Formula; Symmetry; Case; Method; Remark; Result; experiment
ordered W0.75Mo0.25; P2/m; -; DFT-LDA; -; computed bandgap energy 0.00 eV; -
Mg3SSe2; P-6m2; -; PET-OMat-S+D3(BJ) (machine-learned potential); -; V/N 19.3 Å3/atom; -
sodium selenate; Fddd; on the lattice of Na2SO4; PBE0@PBE; -; computed bandgap energy 6.26 eV; -
MgSnCSe; R3m; -1.6% uniaxial strain along [11-20]; MACE-MPA-0 (machine-learned potential); -; "strain energy Es 1.544 meV per atom; uniaxial normal stress (compression negative) -1.458 GPa"; -
Zn2SSe; P3m1; +1.5% biaxial strain in the (0001) plane; PET-MAD-S 1.6 (machine-learned potential); -; "strain energy Es 3.936 meV per atom; mean in-plane normal stress in the tension-positive convention 1.949 GPa"; -
lithium oxide; Fm-3m; -; GGA-PBE; -; "lattice constant a 4.627 Å; ρ_calc 2.004 g/cm3; average distance from each atom to its closest neighbor 2.003 Å; shortest Li–neighbor distance in the first coordination shell 2.003 Å; maximum first-shell bond length around lithium 2.003 Å"; a = 4.611 Å (anti-fluorite, 298 K), density = 2 g/cm³ (293 K)
wurtzite indium nitride; P6_3mc; -; MACE-MPA-0 (machine-learned potential); -; ΔHf 0.03 eV atom⁻¹; formation enthalpy = -4.6 kcal/mol (wurtzite, 298 K)
osmium dioxide; P4_2/mnm; -; GGA-PBEsol; -; c-axis resistivity–mean free path product 15.77 10⁻¹⁶ Ω m²; -
TaWC2; P4/mmm; +1.2% biaxial strain in the (001) plane; SevenNet-l3i5 (machine-learned potential); -; V/N 11.1 Å3/atom; -
lithium oxychloride; Pm-3m; +2.25% biaxial strain in the (111) plane, other dimensions held; GGA-PBEsol; -; "strain energy Es 4.135 meV per atom; mean in-plane normal stress in the tension-positive convention 2.929 GPa"; -
ordered Ge0.75Si0.25O2; R-3; -1.2% biaxial strain in the (0001) plane; rev-vdW-DF2; -; computed minimum direct energy gap 1.717 eV; -
Sc4InAl2N7; R3m; +0.75% uniaxial strain along [1-100]; GGA-PBE; -; V/N 10.9 Å3/atom; -
KHfAsCl2; P-6m2; -; PET-OMat-S (machine-learned potential); -; "polycrystalline shear modulus in the Voigt-Reuss-Hill approximation 8.11 GPa; E_VRH 22.69 GPa; C11 57.39 GPa; C12 53.50 GPa; C13 15.58 GPa; C33 58.94 GPa"; -
A15 V3Ir; Pm-3n; -; GGA-PBE; -; V/N 13.7 Å3/atom; volume = 13.70 Å³/atom (diffraction)
NbVReWS8; Pmm2; -; PBE+D3(BJ); -; V/N 17.0 Å3/atom; -
Al6Te7; P2_1/m; -; DFT-LDA; -; computed bandgap energy 0.00 eV; -
TiAgCoAl; Pmmm; -; LDA (VWN); -; "DOS within ~0.2 eV of EF 0.910 states/eV per atom; mean Fermi speed 3.054 10⁵ m/s"; -
La2PN; P4/mmm; -; PW91; -; ΔHf -1.21 eV atom⁻¹; -
CuAu-ordered GaSb0.5As0.5; P-4m2; +2.25% biaxial strain in the (100) plane; revTPSS; -; V/N 26.6 Å3/atom; -
BST50; I4mm; -; GGA-PBE; -; "lattice constant a 5.604 Å; unit-cell parameter c 8.200 Å; ρ_calc 5.373 g/cm3; average distance from each atom to its closest neighbor 2.076 Å"; -
CuAl2; I4/mmm; -; r2SCAN meta-GGA; -; V/N 14.2 Å3/atom; CuAl2 (I4/mcm): volume = 14.96 Å³/atom (diffraction)
RuNiSi4; P4/mmm; -; GGA-PBE; -; DOS within ~0.2 eV of EF 0.359 states/eV per atom; -
lead metasilicate; Pm-3m; -0.8% biaxial strain in the (111) plane; WC; -; me* 0.29 m0; -
SrCd2F6; P-3m1; -; GGA-PBEsol; without LO-TO splitting; highest phonon wavenumber at q = 0 (without LO–TO splitting) 364 cm^-1; -
WSeTe; -; two-dimensional crystal, +1.2% biaxial strain in its plane; r2SCAN meta-GGA; -; "strain energy Es 3.997 meV per atom; mean normal membrane stress (tension positive) 1.525 N/m"; -
Zn2BiNbN4; Pm; +0.75% biaxial strain in the (010) plane; GGA-PBEsol; -; "lattice constant a 5.370 Å; length of lattice vector b 3.167 Å; unit-cell parameter c 6.235 Å; ρ_calc 7.654 g/cm3; average distance from each atom to its closest neighbor 2.009 Å; shortest N–neighbor distance in the first coordination shell 1.812 Å"; -
CdMnS2; R-3m; on the lattice of CdMnSe2; GGA-PBEsol; -; highest spin magnetic moment among all atomic sites 4.420 μB; -
HfWSiPd; Pmmm; at 5 GPa; SevenNet-l3i5 (machine-learned potential); "doubtful: it relaxed to a cell whose proportions differ from the given one's by over 8%; without LO-TO splitting"; highest phonon wavenumber at q = 0 (without LO–TO splitting) 269 cm^-1; -
orthorhombic zinc silicon nitride; Pna2_1; -0.5% biaxial strain in the (001) plane; r2SCAN meta-GGA; -; "lattice constant a 5.211 Å; length of lattice vector b 6.226 Å; unit-cell parameter c 5.036 Å; ρ_calc 4.938 g/cm3; average distance from each atom to its closest neighbor 1.808 Å; shortest Si–neighbor distance in the first coordination shell 1.732 Å"; ZnSiN2 (Pna21): a = 5.246, b = 6.28, c = 5.022 Å (powder XRD, on the paper's own axes)
Cs2NaInF6 double perovskite; -; -; CHGNet 0.3.0 (machine-learned potential); -; V/N 18.6 Å3/atom; volume = 17.65 Å³/atom (diffraction)
ordered In0.5Sc0.5N; P3m1; -; PET-MAD-S 1.6 (machine-learned potential); -; bulk modulus 132 GPa; -
Sc4Mn3Ga16; P4/mmm; -; GGA-PBE; -; highest spin magnetic moment among all atomic sites 2.240 μB; -